Computed values

r2SCAN+rVV10 predicts that germanium selenide (GeSe) (Cmcm) has an atomic volume of 22.7 Å^3/atom. As measured, GeSe (Pnma) has a volume of 22.57 Å³/atom (diffraction).

r2SCAN+rVV10 predicts that Ca4NH5 (P-3m1) has an atomic volume of 14.6 Å^3/atom.

r2SCAN+rVV10 gives Mg2O(OH)2 (P-3m1) an atomic volume of 8.4 Å^3/atom.

DFT-r2SCAN gives CsNaS (P4/nmm) an atomic volume of 30.3 Å^3/atom. Measurements on it find a volume of 30.43 Å³/atom (diffraction).

r2SCAN+rVV10 predicts that cadmium polonide (CdPo) (F-43m) has an atomic volume of 37.7 Å^3/atom. Measurements on it find a volume of 37.01 Å³/atom (diffraction).

DFT-r2SCAN predicts that YMg4Pd15 (P4/mmm) has an atomic volume of 15.6 Å^3/atom.

DFT-r2SCAN gives ordered ZnTe0.5Se0.5 (R3m) an atomic volume of 25.6 Å^3/atom.

DFT-r2SCAN gives Sr2EuSbO6 (P21/c) an atomic volume of 14.4 Å^3/atom.

r2SCAN+rVV10 gives Al(OH)3 (P212121) an atomic volume of 6.6 Å^3/atom. Experiment gives Al(OH)3 (P21/c) a volume of 7.39 Å³/atom (diffraction).

DFT-r2SCAN predicts that Mg4Rh7P6 (Im-3m) has an atomic volume of 14.2 Å^3/atom. In experiments on it, the volume is 14.18 Å³/atom (diffraction).

DFT-r2SCAN predicts that Nb2Se2S (P2_1/m) has an atomic volume of 20.0 Å^3/atom.

DFT-r2SCAN predicts that K3SbS4 (I-43m) has an atomic volume of 29.1 Å^3/atom. Measurements on K3SbS4 (Cmc21) find a volume of 29.12 Å³/atom (diffraction).